DFT results

Within LDA, trigonal AlGa2N3 (#156) (+2.4% uniaxial strain along [11-20]) is found to have a lattice constant a of 3.131 Å, a lattice parameter c of 15.18 Å, a ρ of 5.290 g/cm³, a mean NN distance of 1.905 Å, a shortest Ga–X distance (X in the first shell) of 1.920 Å and a longest Ga–X distance (X = first-shell neighbor) of 1.944 Å.
TbCoGa (Pnma) was studied in PBE, where its lattice constant a equals 6.742 Å, its unit-cell edge length b equals 4.144 Å and its lattice parameter c equals 7.635 Å.
rhombohedral ordered In0.6Ga0.4As0.2Sb0.8 (#160) (-0.8% biaxial strain in the (0001) plane) was studied in PBEsol, where its lattice constant a equals 4.405 Å, its lattice parameter c equals 54.79 Å, its ρ equals 5.660 g/cm³, its mean NN distance equals 2.679 Å, its shortest Ga–X distance (X in the first shell) equals 2.626 Å and its longest Ga–X distance (X = first-shell neighbor) equals 2.679 Å.
Within PBEsol, hexagonal GeNi3Si2Ti3 (#189) (at 12 GPa) is found to have a lattice constant a of 5.956 Å, a lattice parameter c of 3.618 Å, a ρ of 6.699 g/cm³ and a mean NN distance of 2.364 Å.
Within PBE, cubic ordered Ba0.5Sr0.5TiO3 (#225) (+3% biaxial strain in the (111) plane) is found to have a lattice constant a of 8.099 Å, a ρ of 5.216 g/cm³, a mean NN distance of 2.184 Å, a shortest Ba–X distance (X in the first shell) of 2.821 Å, a longest Ba–X distance (X = first-shell neighbor) of 2.905 Å and a strain component in the direction normal to (111) of -1.523 %.
Within PBEsol, rhombohedral ordered Ga0.8In0.2N (#166) (+0.5% biaxial strain in the (0001) plane) is found to have a lattice constant a of 3.060 Å, a lattice parameter c of 37.36 Å, a ρ of 7.626 g/cm³, a mean NN distance of 2.145 Å, a shortest N–X distance (X in the first shell) of 2.119 Å and a longest N–X distance (X = first-shell neighbor) of 2.274 Å.
rhombohedral In2N4ScY (#166) was studied in PBEsol, where its lattice constant a equals 3.331 Å, its lattice parameter c equals 31.55 Å, its ρ equals 6.896 g/cm³ and its mean NN distance equals 2.318 Å.
Within PBEsol, orthorhombic ordered NiGe0.5Si0.5 (#31) is found to have a lattice constant a of 3.362 Å, a unit-cell edge length b of 5.257 Å, a lattice parameter c of 5.642 Å, a ρ of 7.264 g/cm³, a mean NN distance of 2.295 Å and a shortest Si–X distance (X in the first shell) of 2.256 Å.
Within PBE+D3(BJ), trigonal ordered MoSSe0.75Te0.25 (#156) is found to have a lattice constant a of 3.236 Å, a lattice parameter c of 25.00 Å, a ρ of 6.419 g/cm³, a mean NN distance of 2.461 Å, a shortest S–X distance (X in the first shell) of 2.399 Å and a longest S–X distance (X = first-shell neighbor) of 2.411 Å.
Within r²SCAN+rVV10, orthorhombic cupric oxide (CuO) (#64) (+2.4% biaxial strain in the (001) plane) is found to have a lattice constant a of 4.001 Å, a unit-cell edge length b of 5.321 Å, a lattice parameter c of 7.718 Å, a ρ of 6.431 g/cm³, a mean NN distance of 1.933 Å and a shortest O–X distance (X in the first shell) of 1.933 Å. In the lab, unstrained CuO (tenorite, C2/c) shows a density of 6.4 g/cm³.
orthorhombic Ni3Pd2 (#71) (spins ferromagnetic) was studied in PBE, where its lattice constant a equals 2.671 Å, its unit-cell edge length b equals 3.550 Å, its lattice parameter c equals 13.54 Å, its ρ equals 10.06 g/cm³ and its mean NN distance equals 2.501 Å.
Si3C (R3m) (-3% uniaxial strain along [0001]) was studied in PBEsol (remark: doubtful: the k-mesh, or the interpolation on it, may be too coarse), where its lattice constant a equals 3.364 Å, its ρ equals 2.794 g/cm³, its mean NN distance equals 2.008 Å, its shortest C–X distance (X in the first shell) equals 1.894 Å and its longest C–X distance (X = first-shell neighbor) equals 2.012 Å.
MnP-type NiSi (Pnma) (+1.6% biaxial strain in the (001) plane) was studied in PBEsol, where its lattice constant a equals 5.171 Å, its unit-cell edge length b equals 3.433 Å, its lattice parameter c equals 5.423 Å, its ρ equals 5.988 g/cm³, its mean NN distance equals 2.279 Å and its shortest Si–X distance (X in the first shell) equals 2.279 Å. In the lab, NiSi (Pnma) shows a = 5.175, b = 3.332, c = 5.609 Å (diffraction, on the paper's own axes). In the lab, unstrained NiSi (Pnma) shows a density of 5.92 g/cm³.
Within PBEsol, monoclinic ordered InGa0.5Al0.5O3 (#8) is found to have a lattice constant a of 11.22 Å, a unit-cell edge length b of 3.104 Å, a lattice parameter c of 6.661 Å, a ρ of 6.235 g/cm³, a mean NN distance of 1.948 Å and a lattice parameter β (conventional cell) of 104.2 °.
Within PBE, rhombohedral IGZO (InGaZnO4) (#160) (-0.75% uniaxial strain along [1-100]) is found to have a lattice constant a of 3.344 Å, a lattice parameter c of 26.21 Å, a ρ of 6.129 g/cm³, a mean NN distance of 2.009 Å, a shortest Zn–X distance (X in the first shell) of 2.000 Å and a longest Zn–X distance (X = first-shell neighbor) of 2.022 Å. Experimentally, InGaZnO4 (R-3m) has a density of 6.1 g/cm³ (single crystal, epitaxial film, X-ray reflectivity).
InAlN2 (P3m1) (at 6 GPa) was studied in PBE, where its lattice constant a equals 3.292 Å, its lattice parameter c equals 5.439 Å, its ρ equals 5.522 g/cm³, its mean NN distance equals 1.947 Å, its shortest Al–X distance (X in the first shell) equals 1.861 Å and its longest Al–X distance (X = first-shell neighbor) equals 1.976 Å.
Within PBE+D3(BJ), monoclinic ordered HfS1.2Se0.8 (#8) is found to have a lattice constant a of 31.52 Å, a unit-cell edge length b of 3.650 Å, a lattice parameter c of 5.927 Å, a ρ of 6.822 g/cm³, a mean NN distance of 2.566 Å and a lattice parameter β (conventional cell) of 90.14 °.
monoclinic GeN4Si2 (#6) was studied in LDA, where its lattice constant a equals 7.699 Å, its unit-cell edge length b equals 2.952 Å, its lattice parameter c equals 7.727 Å, its ρ equals 4.023 g/cm³, its mean NN distance equals 1.741 Å and its lattice parameter β (conventional cell) equals 119.7 °.
Within PBE+U, tetragonal GdNi2Si3 (#139) is found to have a lattice constant a of 3.947 Å and a lattice parameter c of 23.81 Å.
tetragonal Ga3NbNi12 (#123) was studied in PBE, where its lattice constant a equals 3.617 Å and its lattice parameter c equals 14.26 Å.
tetragonal AlAsSeSn (#123) was studied in PBE, where its lattice constant a equals 4.034 Å, its lattice parameter c equals 5.662 Å, its ρ equals 5.401 g/cm³ and its mean NN distance equals 2.831 Å.
rhombohedral Al2LaLuO6 (#155) (+2.4% biaxial strain in the (0001) plane) was studied in r²SCAN, where its lattice constant a equals 5.430 Å, its lattice parameter c equals 12.72 Å, its ρ equals 7.113 g/cm³, its mean NN distance equals 2.009 Å, its shortest O–X distance (X in the first shell) equals 1.911 Å and its longest O–X distance (X = first-shell neighbor) equals 1.948 Å.
Within PBEsol, monoclinic O5SnW (#6) (+2.4% uniaxial strain along [100]) is found to have a lattice constant a of 3.885 Å, a unit-cell edge length b of 3.776 Å, a lattice parameter c of 6.690 Å, a ρ of 6.560 g/cm³, a mean NN distance of 1.892 Å and a shortest Sn–X distance (X in the first shell) of 1.944 Å.
Within PBEsol, tetragonal O6RuSr2Zr (#87) (+2% biaxial strain in the (001) plane) is found to have a lattice constant a of 5.742 Å, a lattice parameter c of 7.989 Å, a ρ of 5.844 g/cm³, a mean NN distance of 2.122 Å, a shortest O–X distance (X in the first shell) of 1.955 Å and a longest O–X distance (X = first-shell neighbor) of 2.097 Å.